DFT results

[HSE06] rock salt EuS: maximum local magnetic moment = 6.89 μ_B, μ0M = 1.53 T, energy by which FM order is favored over the best competing order = 5 meV per magnetic atom [lab value: saturation magnetisation = 1.53 T (extrapolated to 0 K)]
[the DFT code (rVV10)] SiGeO4 with the CAN topology and 12 –CH2– linkages: static relative permittivity = 4.09, H2O binding energy = 47.0 kJ mol⁻¹, mass density (ρ) = 2.15 g/cm³
[r2SCAN] tetragonal BaHfCo4P4 [P4/mmm, tetragonal]: enthalpy of formation = -0.84 eV per atom
[r2SCAN] cubic Co2ZrGe [Fm-3m, cubic]: calculated band gap = 0.00 eV
[r2SCAN] orthorhombic Na3SbS4 [Cmc21, orthorhombic]: enthalpy of formation = -0.94 eV per atom
[HSE06] Mg2PoTe [I-42d]: calculated band gap = 2.53 eV
[optB86b-vdW] monoclinic WTeSe [C2/m, monoclinic]: enthalpy of formation = -0.24 eV per atom
[r2SCAN+rVV10] rhombohedral NaInSe2 [R-3m, rhombohedral]: mean atomic volume = 23.7 Å3/atom [lab value: volume = 23.79 Å³/atom (diffraction)]
[PBEsol] SiO2: α-quartz with 1 F, 1 N and 3 H added, in charge state −1, structure 443a34: E_rel (start = 0) = -0.89 eV
[r2SCAN] RhPtSb [Pnma]: net magnetic moment μ = 0.00 μB/atom
[r2SCAN] Ni2ZrAl [P63/mmc]: enthalpy of formation = -0.64 eV per atom
[r2SCAN+rVV10] defect chalcopyrite HgGa2S4 [I-4]: mean atomic volume = 22.4 Å3/atom [lab value: volume = 22.21 Å³/atom (diffraction)]
[LDA] ⅓ CH3 + ⅓ OH + ⅓ SiH3 on Si(111) at −1% strain: grafting energy E_graft = -0.193 eV per site
[r2SCAN] orthorhombic Zr2Os3Ir [Cmcm, orthorhombic]: enthalpy of formation = -0.52 eV per atom
[PBE] Pt/Ru(0001) under −2% strain at 25 °C and 1 Pa: lowest energy of exchange with the subsurface layer = 0.44 eV, O + H reaction barrier = 0.64 eV, OH + H activation energy (Ea) = 0.25 eV
[r2SCAN] tetragonal Cs2Zn3S4 [P42/mcm, tetragonal]: net magnetic moment μ = 0.00 μB/atom